{"formula": "InCrGaF6", "sg": "C2", "case": "neutral F interstitial, 27-atom cell", "xc": "DFT-PBEsol", "calculated widest gap near the Fermi level [eV]": 0.770, "calculated gap between filled and empty levels [eV]": 0.770}
{"formula": "β-copper gallium oxide", "case": "indium dopant on a gallium site, 6.25% In doping", "xc": "DFT-HSE06", "remark": "doubtful: the cell isn't fully relaxed", "calculated widest gap near the Fermi level [eV]": 1.008, "calculated gap between filled and empty levels [eV]": 1.008, "experiment": "undoped CuGaO2 (Pna21): band gap 1.47 eV (powder, diffuse reflectance absorption edge)"}
{"formula": "HfGeO4", "sg": "C2/c", "case": "P substituting for O, 1 in 16", "xc": "DFT-PBEsol", "calculated widest gap near the Fermi level [eV]": 1.650, "calculated gap between filled and empty levels [eV]": 0.483}
{"formula": "Dion–Jacobson layered perovskite CsSr2Nb3O10", "case": "molybdenum dopant on a niobium site (6-fold site), 1/6 substitution", "xc": "RS-DDH", "calculated widest gap near the Fermi level [eV]": 1.078, "calculated gap between filled and empty levels [eV]": 0.000}